- SnGeSi2O8 in C2: GGA-PBE volume 16.3 Å³ per atom
- orthorhombic InAl3PAs3 in Amm2, #38: SevenNet-l3i5 (machine-learned potential) volume 24.3 Å³ per atom
- Al2SbBi in I-42d: GGA-PBE volume 31.7 Å³ per atom
- orthorhombic CoWHf in Fmmm, #69: MACE-MPA-0 (machine-learned potential) volume 15.7 Å³ per atom
- trigonal Cd3SeTe2 in P31m, #157: BLYP volume 36.4 Å³ per atom
- orthorhombic Ni3Cs2Se4 in Fmmm, #69: GGA-PBE volume 28.5 Å³ per atom
- HgZnS2 in R3m: PET-OMAD-S (machine-learned potential) volume 22.1 Å³ per atom
- HfZr2N3 in P-3m1: GGA-PBEsol volume 11.7 Å³ per atom
- Al6P5Sb in Pmm2: GFN1-xTB (tight binding) volume 21.9 Å³ per atom
- trigonal Ta2HfC3 in P-3m1, #164: PET-OMat-S (machine-learned potential) volume 11.6 Å³ per atom
- tetragonal PbTiBa2O6 in P4mm, #99: SevenNet-0 (machine-learned potential) volume 15.1 Å³ per atom
- trigonal B3N2P in P3m1, #156: PET-OMat-S (machine-learned potential) volume 7.7 Å³ per atom
- orthorhombic MoTi3N2 in Imm2, #44: GGA-PBEsol volume 12.2 Å³ per atom
- SiGeO4 in P-421m: PET-OMat-S (machine-learned potential) volume 8.9 Å³ per atom
- alpha-cesium fluorosulfinate in Pnma, #62: MACE-MPA-0 (machine-learned potential) volume 25.2 Å³ per atom
- monoclinic Au2PdPt12 in C2/m, #12: SevenNet-l3i5 (machine-learned potential) volume 16.0 Å³ per atom
- Mn2FeCo2Ni7 in Pm: GGA-PBEsol volume 10.6 Å³ per atom
- orthorhombic NiCoSi2 in Pmm2, #25: GGA-PBEsol volume 11.1 Å³ per atom
- orthorhombic Si2CGe in Pmn2_1, #31: GGA-PBEsol volume 14.7 Å³ per atom
- hexagonal hafnium mononitride in P6_3/mmc, #194: GGA-PBEsol volume 11.4 Å³ per atom [experiment: HfN (Fm-3m): volume 11.53 Å³/atom (diffraction)]
- monoclinic Al4As3Sb in Cm, #8: MACE-MPA-0+D3(BJ) (machine-learned potential) volume 24.0 Å³ per atom
- orthorhombic CrHf2N3 in Fmmm, #69: PET-OMat-S (machine-learned potential) volume 11.0 Å³ per atom
- trigonal dicalcium nitride hydride in P-3m1, #164: GGA-PBE volume 16.4 Å³ per atom [experiment: Ca2NH (Fd-3m): volume 16.28 Å³/atom (293 K, diffraction)]
- Sn2GeSi3N8 in Pm: MACE-MPA-0 (machine-learned potential) volume 12.7 Å³ per atom
- tetragonal AlCuCoW in P4mm, #99: EAM (force field) (remark: doubtful: it relaxed to a cell whose proportions differ from the given one's by over 8%) volume 13.9 Å³ per atom
- tetragonal Al2NiRu in P4/mmm, #123: r²SCAN volume 12.6 Å³ per atom
- cubic niobium(IV) carbide in F-43m, #216: SevenNet-l3i5 (machine-learned potential) volume 14.4 Å³ per atom [experiment: NbC (Fm-3m): volume 11.16 Å³/atom (diffraction)]
- rhombohedral NaKSb2O6 in R3, #146: MACE-MPA-0 (machine-learned potential) volume 15.0 Å³ per atom
- wolframite-type indium orthoniobate: LDA volume 11.9 Å³ per atom [experiment: volume 11.96 Å³/atom (diffraction)]
- trigonal Ge5Si2C in P3m1, #156: SevenNet-0 (machine-learned potential) (remark: doubtful: it relaxed to a cell whose proportions differ from the given one's by over 8%) volume 19.0 Å³ per atom
- monoclinic CuLi2TeS3I in Cm, #8: GGA-PBE volume 24.3 Å³ per atom
- TaNbW2SSe7 in Pm: r2SCAN+D3(BJ) volume 21.0 Å³ per atom